At the WC level, indium gold antimonide (InAuSb$_2$) (P$\bar{4}$m2, no. 115) shows a density of states within about 0.2 eV of the Fermi level of 0.502 states/eV per atom.
According to LDA, intermetallic SrPtCuZn (R3m, no. 160) has a density of states within about 0.2 eV of the Fermi level of 0.386 states/eV per atom and a mean Fermi velocity of 6.169 10⁵ m/s.
According to HSE06, Zn2Si (Fm-3m) (-2% biaxial strain in the (001) plane) has a density of states within about 0.2 eV of the Fermi level of 0.165 states/eV per atom, a mean Fermi velocity of 10.22 10⁵ m/s, an energy relative to the unstrained cell of 5.612 meV/atom and a mean in-plane stress, positive in tension of -2.630 GPa.
At the r2SCAN level, intermetallic HfNbMo$_3$ (R3m, no. 160) shows a density of states within about 0.2 eV of the Fermi level of 0.632 states/eV per atom, a Drude plasma energy (mean over directions) of 5.622 eV, a Drude plasma energy (in the basal plane) of 5.741 eV, a Drude plasma energy (along c) of 5.375 eV, a resistivity times mean free path, ρλ (mean over directions) of 9.529 10⁻¹⁶ Ω m² and a resistivity times mean free path, ρλ (in the basal plane) of 9.004 10⁻¹⁶ Ω m².
At the HSE06 level, intermetallic WMoRu$_3$Ag$_3$ (Amm2, no. 38) shows a density of states within about 0.2 eV of the Fermi level of 0.367 states/eV per atom.
At the r2SCAN level, intermetallic V$_2$TaSn (Cmcm, no. 63) (on the lattice of Ti2TaSn) shows a density of states within about 0.2 eV of the Fermi level of 0.882 states/eV per atom.
At the WC level, ordered Mg$_{0.5}$Zn$_{0.5}$La (Fm$\bar{3}$m, no. 225) shows a density of states within about 0.2 eV of the Fermi level of 0.909 states/eV per atom and a mean Fermi velocity of 3.999 10⁵ m/s.
According to LDA, NiCuTe (F-43m) (at 10 GPa) has a density of states within about 0.2 eV of the Fermi level of 0.427 states/eV per atom and a mean Fermi velocity of 7.081 10⁵ m/s.
At the LDA (VWN) level, molybdenum indium antimonide (Mo$_2$In$_3$Sb) (Fmm2, no. 42) shows a density of states within about 0.2 eV of the Fermi level of 0.462 states/eV per atom.
At the WC level, intermetallic RhIn$_2$ (Cmc2$_1$, no. 36) (+3% uniaxial strain along [001]) shows a density of states within about 0.2 eV of the Fermi level of 0.424 states/eV per atom.
At the PBEsol level, intermetallic Hf$_2$Ag (I4/mmm, no. 139) (on the lattice of Ti2Ag) shows a density of states within about 0.2 eV of the Fermi level of 0.640 states/eV per atom, a mean Fermi velocity of 4.440 10⁵ m/s, a Drude plasma energy (mean over directions) of 5.204 eV, a Drude plasma energy (in the basal plane) of 4.972 eV, a Drude plasma energy (along c) of 5.638 eV and a resistivity times mean free path, ρλ (mean over directions) of 10.46 10⁻¹⁶ Ω m².
According to LDA, Nb2Fe (P-3m1) (on the lattice of Nb2Ru) has a density of states within about 0.2 eV of the Fermi level of 0.935 states/eV per atom and a largest spin moment on one atom of 0.000 μB.
At the rMS-RPBEl level, Mo3Si2 (P4/mbm) (on the lattice of Nb3Si2) (remark: doubtful: the average over energy may be far from the value at the Fermi level itself, and can even change the other way) shows a density of states within about 0.2 eV of the Fermi level of 0.672 states/eV per atom.
According to r2SCAN, manganese cobalt silicide (MnCoSi$_4$) (P4/mmm, no. 123) has a density of states within about 0.2 eV of the Fermi level of 0.500 states/eV per atom, a spin polarisation near the Fermi level of -68.54 % and a largest spin moment on one atom of 0.693 μB.
At the r2SCAN level, Y$_2$SiSe (P4/mmm, no. 123) shows a density of states within about 0.2 eV of the Fermi level of 0.180 states/eV per atom, a mean Fermi velocity of 5.687 10⁵ m/s, a Drude plasma energy (mean over directions) of 2.775 eV, a Drude plasma energy (in the basal plane) of 2.741 eV, a Drude plasma energy (along c) of 2.841 eV and a resistivity times mean free path, ρλ (mean over directions) of 40.94 10⁻¹⁶ Ω m².
According to PBEsol, scandium oxide (ScO$_2$) (P$\bar{1}$, no. 2) (+3% uniaxial strain along [001], other dimensions held) has a density of states within about 0.2 eV of the Fermi level of 0.315 states/eV per atom, an energy relative to the unstrained cell of 6.200 meV/atom and a uniaxial stress, positive in tension of 5.838 GPa.
At the vdW-DF2 level, intermetallic HfZrMoIr (P4mm, no. 99) shows a density of states within about 0.2 eV of the Fermi level of 0.888 states/eV per atom and a mean Fermi velocity of 3.114 10⁵ m/s.
According to r2SCAN, intermetallic YPt$_2$Ga$_3$ (P6/mmm, no. 191) has a density of states within about 0.2 eV of the Fermi level of 0.334 states/eV per atom, a Drude plasma energy (mean over directions) of 5.615 eV, a Drude plasma energy (in the basal plane) of 5.450 eV, a Drude plasma energy (along c) of 5.932 eV, a resistivity times mean free path, ρλ (mean over directions) of 13.57 10⁻¹⁶ Ω m² and a resistivity times mean free path, ρλ (in the basal plane) of 13.43 10⁻¹⁶ Ω m².
According to r2SCAN+rVV10, nickel silicide (NiSi$_2$) (Fm$\bar{3}$m, no. 225) (+2% biaxial strain in the (001) plane, other dimensions held) has a density of states within about 0.2 eV of the Fermi level of 0.279 states/eV per atom, a mean Fermi velocity of 6.764 10⁵ m/s, a Drude plasma energy (mean over directions) of 5.444 eV, a Drude plasma energy (in the basal plane) of 5.479 eV, a Drude plasma energy (along c) of 5.373 eV and a resistivity times mean free path, ρλ (mean over directions) of 13.74 10⁻¹⁶ Ω m². Measurements on unstrained NiSi2 (Fm-3m) find a plasma energy of 4.6 eV.
According to PBEsol, intermetallic YZrAl (P4/nmm, no. 129) has a density of states within about 0.2 eV of the Fermi level of 1.079 states/eV per atom, a shear modulus (Hill average) of 24.30 GPa, a Young's modulus (Hill average) of 65.44 GPa, an elastic constant C11 of 88.54 GPa, an elastic constant C12 of 68.24 GPa and an elastic constant C13 of 55.72 GPa.
At the vdW-DF3-opt2 level, ZrTaSeTe3 (P3m1) (-0.5% biaxial strain in the (0001) plane) shows a density of states within about 0.2 eV of the Fermi level of 0.530 states/eV per atom, an energy relative to the unstrained cell of 0.465 meV/atom and a mean in-plane stress, positive in tension of -0.484 GPa.
At the r2SCAN level, tin sulfide (Sn$_2$S) (P6$_3$/mmc, no. 194) shows a density of states within about 0.2 eV of the Fermi level of 0.378 states/eV per atom.
According to MS2, copper gallium nitride (Cu$_6$Ga$_2$N) (Fm$\bar{3}$m, no. 225) (remark: doubtful) has a density of states within about 0.2 eV of the Fermi level of 0.395 states/eV per atom.
At the PBEsol+SOC level, YZn2Al (R-3m) (on the lattice of YPd2Al) shows a density of states within about 0.2 eV of the Fermi level of 0.425 states/eV per atom and a mean Fermi velocity of 6.101 10⁵ m/s.